Computed values

compound & space group & system & lab value & theory & calculated energy band gap [eV] \\
\hline
ZnCd$_{2}$S$_{2}$Se & I4mm & - & - & PBEsol+D3(BJ) & 0.00 \\
HfZrCo2Pt2Zn2 & P-4m2 & on the lattice of HfZrCo2Ni2Zn2 & - & PBEsol & 0.00 \\
SrAu$_{3}$Sn & P4/nmm & - & - & HSE06 & 0.00 \\
Ga$_{4}$N$_{3}$P & R3m & - & - & HSE06 & 0.00 \\
LiAs3O8 & C2/m & -3% biaxial strain in the (001) plane & - & evGW@r2SCAN & 5.40 \\
cubic PbHfO$_{3}$ & Pm-3m & - & PbHfO3 (perovskite, Pbam): band gap = 3.4 eV (optical measurement) & HSE06 & 3.55 \\
Ga$_{2}$TeSe$_{4}$ & I4/m & +1% [001] uniaxial strain & - & HSE06 & 2.30 \\
NiTaF$_{6}$ & P4/mmm & P4/mmm-ordered, unlike-pair fraction 67% & - & r²SCAN & 0.00 \\
Zn$_{2}$Hg$_{2}$SSe$_{3}$ & P-42$_{1}$m & - & - & HSE06 & 0.97 \\
AuAlO2 & Pna21 & - & - & M08-SO & 5.90 \\
MnB$_{4}$ & Pnnm & +1.5% axial strain along [001] at fixed cross-section & - & PBEsol & 0.00 \\
WInOBr$_{4}$ & C2/m & - & - & BEEF-vdW & 0.00 \\